Computed values

We ran DFT-r2SCAN on cubic Gd3AlO (Pm-3m) and found that its volume is 21.9 Å³ per atom.
When monoclinic Ni8GaGe2 (C2/m) is calculated with DFT-r2SCAN, the formation energy is -0.20 eV per atom.
When TiAg (P4/mmm) is measured, the volume is 17.17 Å³/atom (diffraction). When B11 TiAg (P4/nmm) is calculated with DFT-r2SCAN, the volume is 17.1 Å³ per atom.
We ran DFT-HSE06 on orthorhombic strontium scandate (Cmcm) and found that its theoretical least direct gap is 4.57 eV and its theoretical band gap with spin-orbit coupling is 4.47 eV.
We ran DFT-r2SCAN on tetragonal BaNi2InSn (P4/nmm) and found that its reflectance (450 nm) is 40 %, its reflectance (550 nm) is 53 %, its reflectance (633 nm) is 59 % and its reflectance (650 nm) is 60 %.
When rhombohedral K4BiIn3O8 (R-3m) is calculated with DFT-r2SCAN, the electron density of states mass is 0.53 m_e, the effective density of conduction states at 300 K is 9.8e+18 per cm³, the distance to the next conduction band is 0.96 eV, the hole mass is 2.2 m_e, the hole density of states mass is 7.8 m_e and the effective density of valence states at 300 K is 5.4e+20 per cm³.
When tetragonal FeCoP (P4/nmm) is calculated with DFT-r2SCAN, the permittivity at 633 nm (ε1) is 11 and the permittivity at 633 nm (ε2) is 26.
When tetragonal Sc2IrPd3Si4 (P-4m2) is calculated with DFT-r2SCAN, the reflectance (450 nm) is 49 %, the reflectance (550 nm) is 51 %, the reflectance (633 nm) is 51 % and the reflectance (650 nm) is 51 %.
When SrZn13 (Fm-3c) is calculated with DFT-r2SCAN, the permittivity at 633 nm (ε1) is -8.4 and the permittivity at 633 nm (ε2) is 44.
When rhombohedral Mn2Ni3Ge (R-3m) is calculated with DFT-r2SCAN, the unscreened plasma energy of free electrons is 2.88 eV, the least unscreened plasma energy over polarisations is 2.53 eV, the lowest plasmon is 18.39 eV, the plasmonic quality −ε1/ε2 at 633 nm is 0.12, the sunlight absorbed by an opaque piece is 40 % and the daylight through a 10 nm film is 22 %.
We ran r²SCAN+rVV10 on C22H26CdN8O6 (P-1) and found that its electron mass (at 11° from a) is 16 m_e and its electron mass (at 14° from the normal to the ac plane) is 33 m_e.
When K2La(NO3)5·2H2O (Fdd2) is calculated with DFT-r2SCAN, the volume is 12.8 Å³ per atom.
We ran r²SCAN+rVV10 on AgICl (C2/m) and found that its states at the Fermi level is 0.16 per eV per atom.
We ran DFT-r2SCAN on tetragonal HfTiAg2Ge4 (P4mm) and found that its field gradient Vzz (Hf) is 6.25 ×10²¹ V/m², its field gradient's asymmetry (Hf) is 0.00, its quadrupole coupling size (Hf) is 509 MHz, its highest NQR line (Hf) is 109 MHz, its field gradient Vzz (Ti) is -0.52 ×10²¹ V/m² and its field gradient's asymmetry (Ti) is 0.00.
We ran r²SCAN+U on monoclinic Ni2PtF8 (C2/m) and found that its mean Bader basin volume (Ni) is 8.9 Å³, its mean Bader basin volume (Pt) is 12.3 Å³ and its mean Bader basin volume (F) is 12.4 Å³.
We ran r²SCAN+rVV10 on PbO (Pnma) and found that its hole mass (along a) is 1.2 m_e, its hole mass (along c) is 2.1 m_e and its hole mass (along b) is 2.6 m_e.
When tetragonal RbTlIBr (P4/mmm) is calculated with DFT-HSE06, the theoretical band gap is 3.20 eV.
We ran DFT-r2SCAN on monoclinic SrTiGe2O7 (C2) and found that its electron mass (at 14° from [101]) is 4.4 m_e, its electron mass (at 8° from [10−1]) is 8.4 m_e and its electron mass (along b) is 28 m_e.
We ran DFT-r2SCAN on Sc4Cu2AuAl (R-3m) and found that its states at the Fermi level is 0.62 per eV per atom.
We ran DFT-r2SCAN on tetragonal Mn3CoNi12 (P4/mmm) and found that its volume is 11.0 Å³ per atom.
We ran r²SCAN+U shifted to the HSE06 gap on triclinic V7O13 (P1) and found that its refractive index at 589 nm (at 52° from c) is 3.10, its refractive index at 589 nm (at 29° from a) is 2.86 and its refractive index at 589 nm (at 41° from c) is 3.17.
We ran DFT-r2SCAN on monoclinic MgAgAl4 (C2/m) and found that its width of hyperbolic range is 0.00 eV and its mean interband ε2 from 800 to 2500 nm is 53.
We ran r²SCAN+U on triclinic Fe13Ti7O30 (P1) and found that its magnetisation is 0.089 T.
We ran DFT-r2SCAN on tetragonal Ti5GeSb2 (I4/mcm) and found that its interband ε2 (0.5 eV) is 56, its interband ε2 (0.75 eV) is 46, its interband ε2 (1 eV) is 35, its interband ε2 (1.25 eV) is 26, its interband ε2 (1.5 eV) is 22 and its interband ε2 (2 eV) is 14.